* HfNbN2 [C2/m]: DFT-PBEsol mean distance from the Nb site to its 6 nearest neighbours 2.246 Å
* SiO2 (silicon dioxide) [P6_222], +1.6% biaxial strain in the (11-20) plane: MACE-MPA-0 (machine-learned potential) volume 14.2 Å³ per atom [expt.: unstrained SiO2 (P6222): volume 13.23 Å³/atom (diffraction)]
* CuGaSTe [Aem2]: MS2 density of states within about 0.4 eV of the Fermi level 0.092 states/eV per atom
* Rb2SnGeBr6 [P4/mmm]: DFT-HSE06 computed band gap 0.34 eV
* CdI2 (cadmium(II) iodide), freestanding sheet, +2.25% biaxial strain in its plane: DFT-PBEsol computed band gap 2.53 eV
* RuSi2 [Fm-3m], on the lattice of CoSi2: PET-OMat-S (machine-learned potential) bulk modulus 358 GPa
* Li4SiCS6 [C2]: PET-OMat-S+D3(BJ) (machine-learned potential) volume 17.9 Å³ per atom
* Ag2NbOsO6 [R-3]: MACE-MPA-0 (machine-learned potential) formation energy -1.35 eV per atom
* Sc2Ge2Te5 [P-3m1], -2% biaxial strain in the (0001) plane: DFT (LDA) volume 26.4 Å³ per atom
* cubic nickel chromite, +4.5% biaxial strain in the (001) plane: DFT-r2SCAN density of states within about 0.4 eV of the Fermi level 0.353 states/eV per atom, spin polarisation near the Fermi level 100 %, largest spin moment on one atom 2.857 μB, energy relative to the unstrained cell 9.843 meV/atom, mean in-plane stress, positive in tension 9.247 GPa [expt.: unstrained NiCr2O4 (Fddd): ordered moment 1.83 μB (for Ni, 2 K, neutron powder diffraction)]
* SnSiO4 [I-4]: DFT-PBE (remark: without LO-TO splitting) highest zone-center phonon frequency 920 cm⁻¹
* Si2GeO6 [C2], +3.6% biaxial strain in the (001) plane: GLLB-SC computed band gap 7.66 eV
* MnPS3 (manganese phosphorus trisulfide), freestanding sheet: DFT-r2SCAN (remark: not the ground state) mean in-plane Young's modulus of the sheet 63.55 N/m, largest spin moment on one atom 4.402 μB
* Al2PAs [R3m], -0.5% biaxial strain in the (0001) plane: DFT-PBEsol lattice constant a 3.922 Å, lattice constant c 19.37 Å, density 3.087 g/cm³, mean distance to the nearest neighbour 2.389 Å, shortest distance from As to its first shell of neighbours 2.426 Å, longest distance from As to its first shell of neighbours 2.455 Å
* TiHfCN [P4/mmm]: DFT-PBE elastic constant C13 109.9 GPa, elastic constant C33 508.7 GPa, elastic constant C44 170.2 GPa
* ScInGe2Al2O8 [Pm], at 3 GPa: DFT-r2SCAN computed band gap 2.35 eV
* SnVGe2 [P-4m2]: PW91 computed band gap 0.00 eV
* AlGa3O6 [R3], +2% biaxial strain in the (0001) plane: DFT-PBE volume 10.0 Å³ per atom
* Cu2CdGeO4 [I4mm]: SevenNet-0 (machine-learned potential) lowest optical phonon at the zone centre (negative if imaginary) -188.2 cm⁻¹
* ZrCuPb [P6_3/mmc]: rev-vdW-DF2 density of states within about 0.2 eV of the Fermi level 0.388 states/eV per atom
* W2Se3Te [P3m1], -1% biaxial strain in the (0001) plane: PBE+D3(BJ) lattice constant a 3.300 Å, lattice constant c 13.08 Å, density 9.856 g/cm³, mean distance to the nearest neighbour 2.565 Å, shortest distance from Se to its first shell of neighbours 2.531 Å, longest distance from Se to its first shell of neighbours 2.540 Å
* ZrCuHg2 [F-43m]: DFT-PBE density of states within about 0.2 eV of the Fermi level 0.434 states/eV per atom, mean Fermi velocity 5.499 10⁵ m/s
* HfZr3CN3 [R3m], +0.5% uniaxial strain along [1-100]: DFT-r2SCAN lattice constant a 3.264 Å, lattice constant c 31.89 Å, density 8.594 g/cm³, mean distance to the nearest neighbour 2.277 Å, shortest distance from C to its first shell of neighbours 2.292 Å, longest distance from C to its first shell of neighbours 2.305 Å
* WB4 [Immm], +1.5% biaxial strain in the (001) plane, other dimensions held: DFT-PBE density of states within about 0.2 eV of the Fermi level 0.087 states/eV per atom